{"formula": "FrIBrCl", "sg": "R3m", "xc": "DFT-r2SCAN", "a-axis lattice constant [Å]": 6.579, "lattice parameter c [Å]": 12.79}
{"formula": "Rh4NiIn5", "sg": "P4/mmm", "case": "(101) facet, slab thickness = 9.2 Å", "xc": "DFT (LDA)", "remark": "doubtful: it includes the strain energy of another functional's geometry", "γ_surf [J/m^2]": 2.02}
{"formula": "Ru4NiAl5", "sg": "P4/mmm", "xc": "MACE-MPA-0 (machine-learned potential)", "Voigt–Reuss–Hill shear modulus [GPa]": 113.0, "Young's modulus (Voigt–Reuss–Hill average) [GPa]": 281.4, "C11 [GPa]": 336.0, "C12 [GPa]": 113.5, "C13 [GPa]": 104.6, "C33 [GPa]": 339.9}
{"formula": "Sc6SnGeN", "sg": "F-43m", "xc": "PET-MAD-S 1.6 (machine-learned potential)", "transverse wave speed c_T in a polycrystalline solid [km/s]": 2.723, "Debye temperature Θ_D from the average sound velocity [K]": 339.2}
{"formula": "MgGeAs2", "sg": "I-42d", "case": "Zn substituting for Mg, 1 in 8", "xc": "DFT-HSE06", "calculated largest eigenvalue gap in the neighborhood of the Fermi level [eV]": 1.378, "calculated HOMO-LUMO energy gap ΔE_HL [eV]": 1.378}
{"formula": "ordered WS0.5Se1.5", "sg": "Imm2", "case": "I atom occupying a Se lattice site (I_Se) (site 2 of 3), with 16.7% iodine", "xc": "rVV10", "calculated largest eigenvalue gap in the neighborhood of the Fermi level [eV]": 0.458, "calculated HOMO-LUMO energy gap ΔE_HL [eV]": 0.000}
{"formula": "Ir3InAl2", "sg": "P4/mmm", "case": "(110) facet, slab thickness = 10.5 Å", "xc": "MS1", "remark": "doubtful: it includes the strain energy of another functional's geometry", "γ_surf [J/m^2]": 2.13}
{"formula": "Na10CuAgAs4", "sg": "P2/m", "xc": "WC", "remark": "doubtful: it includes the strain energy of another functional's geometry", "energy relative to the composition-weighted average of Na5AgAs2 and Na5CuAs2 in their R-3m forms [meV/atom]": 1.032}
{"formula": "Ba4Au2AsP", "sg": "P2/m", "case": "neutral interstitial Cu (Cu_i), calculated in a cell of 32 atoms", "xc": "DFT-PBEsol", "calculated largest eigenvalue gap in the neighborhood of the Fermi level [eV]": 0.368, "calculated HOMO-LUMO energy gap ΔE_HL [eV]": 0.000}
{"formula": "α-Ga2O3", "sg": "R-3c", "case": "Fe substituting for Ga, 1 in 16", "xc": "DFT-r2SCAN", "a-axis lattice constant [Å]": 4.990, "lattice parameter c [Å]": 13.46, "average distance from the dopant site to its 6 nearest neighbors [Å]": 2.030, "relative change in volume per atom [%]": 0.382}
{"formula": "Cd5B3O9F", "sg": "Cm", "case": "neutral Cd vacancy defect (Vac_Cd) (next to 2 F and 4 O), calculated in a cell of 36 atoms", "xc": "DFT-PBEsol", "calculated largest eigenvalue gap in the neighborhood of the Fermi level [eV]": 1.975, "calculated HOMO-LUMO energy gap ΔE_HL [eV]": 0.000}
{"formula": "Hf2IrSi2", "sg": "P4/mbm", "xc": "DFT-PBEsol", "reflectance (589 nm) [%]": 49.64, "index of refraction at 589 nm": 4.526, "index of refraction at 193 nm": 2.407, "extinction coefficient k at 193 nm": 2.530}
{"formula": "MgBi2O6", "sg": "P4_2/mnm", "xc": "HISS+SOC", "calculated electronic band gap [eV]": 2.12, "experiment": "band gap 1.8 eV (powder, optical band gap)"}
{"formula": "HfPtGa6", "sg": "R-3m", "xc": "DFT-HSE06", "density of states within about 0.4 eV of the Fermi energy [states/eV per atom]": 0.254}
{"formula": "PbSnSSe", "sg": "P2/m", "case": "Bi atom occupying a Pb lattice site (Bi_Pb) (next to 4 S and 2 Se), substituted fraction x = 1/8", "xc": "r2SCAN+rVV10", "remark": "doubtful: the cells may differ in a second way, such as a distortion that only some of them made, so their differences needn't come from the stated change", "ΔE_sub [eV]": 0.95}
{"formula": "Sc4InBiN2", "sg": "P-6m2", "case": "neutral Sc vacancy defect (Vac_Sc) (site 1 of 2), pure-element reservoirs, 32-atom supercell", "xc": "PET-MAD-S 1.6 (machine-learned potential)", "defect formation energy [eV]": 2.38}